Simulation summary

When tetragonal Be<sub>6</sub>Cu<sub>7</sub> (space group P4/m) is calculated with DFT (r2SCAN), the formation energy is -0.10 eV/atom.
We ran HSEsol on CdZnP4 (space group Pna21) and found that its formation energy is -0.22 eV/atom.
We ran r²SCAN+U on tetragonal Al<sub>8</sub>Mn<sub>3</sub>ZnO<sub>16</sub> (space group P-4m2) and found that its formation energy is -3.01 eV/atom.
When cubic MgCu<sub>3</sub>Rb<sub>4</sub>F<sub>12</sub> (space group Im-3) is calculated with DFT (r2SCAN), the formation energy is -2.65 eV/atom.
When cubic ZnPdLi<sub>2</sub> (space group Fm-3m) is calculated with DFT (r2SCAN), the formation energy is -0.32 eV/atom.
When TlFeO2 (space group Pnma) is calculated with r²SCAN+U, the formation energy is -1.33 eV/atom.
We ran DFT (r2SCAN) on orthorhombic strontium pyroniobate (space group Cmc2<sub>1</sub>) and found that its formation energy is -3.20 eV/atom.
When monoclinic Ag<sub>2</sub>BiNi<sub>2</sub>V<sub>2</sub>O<sub>12</sub>As (space group Cc) is calculated with r²SCAN+U, the formation energy is -1.59 eV/atom.
When GeTe (space group P63mc) (no spin) is calculated with r²SCAN+rVV10, the formation energy is 0.00 eV/atom. Measurements on GeTe (R3m) find a formation enthalpy of -0.169 eV/atom (298 K).
When cubic ordered Ga<sub>0.75</sub>Al<sub>0.25</sub>P (space group P-43m) is calculated with hybrid DFT (HSE06), the formation energy is -0.57 eV/atom.
When monoclinic ordered Zr<sub>0.5</sub>Ti<sub>0.5</sub>O<sub>2</sub> (space group C2/c) is calculated with r²SCAN+rVV10, the formation energy is -3.60 eV/atom. In the lab, ZrTiO4 (alloy, Pbcn) shows a formation enthalpy of -2024 kJ/mol (298 K, oxide-melt solution calorimetry).
When BaSrV2O6 (space group P4/mmm) is calculated with DFT (r2SCAN), the formation energy is -3.00 eV/atom.
We ran r²SCAN+rVV10 on trigonal CuSiPS (space group P3m1) and found that its formation energy is -0.41 eV/atom.
When tetragonal In<sub>14</sub>LaAs (space group P4/mmm) is calculated with r²SCAN+rVV10, the formation energy is -0.20 eV/atom.
When monoclinic CuPt<sub>2</sub>Zr<sub>2</sub>YSb<sub>4</sub> (space group Cc) is calculated with DFT (r2SCAN), the formation energy is -0.85 eV/atom.
When Li2Mn2GeAs (space group P4mm) is calculated with DFT (r2SCAN), the formation energy is -0.45 eV/atom.
When MgVSiO4 (space group Pnma) is calculated with r²SCAN+U, the formation energy is -2.88 eV/atom.
When cubic PdCaLiSb (space group F-43m) is calculated with r²SCAN+rVV10, the formation energy is -0.84 eV/atom.
When K2Ba6Cd7Sn9Ge30 (space group R3) is calculated with r²SCAN+rVV10, the formation energy is -0.24 eV/atom.
We ran DFT (r2SCAN) on orthorhombic GaScMgS<sub>4</sub> (space group Pnma) (non-spin-polarized) and found that its formation energy is -1.57 eV/atom.
When monoclinic ordered Ga<sub>0.5</sub>Al<sub>1.5</sub>O<sub>3</sub> (space group Cm) is calculated with hybrid DFT (HSE06), the formation energy is -2.83 eV/atom.
When tetragonal ordered Mg<sub>0.8</sub>Cd<sub>0.2</sub>Sb<sub>2</sub> (space group I4<sub>1</sub>) is calculated with r²SCAN+rVV10, the formation energy is -0.20 eV/atom.
When BS (space group C2/m) is calculated with DFT (r2SCAN), the formation energy is -0.43 eV/atom.
When hexagonal ordered K<sub>0.5</sub>Li<sub>0.5</sub>C<sub>6</sub> (space group P6/mmm) is calculated with DFT (r2SCAN), the formation energy is -0.03 eV/atom.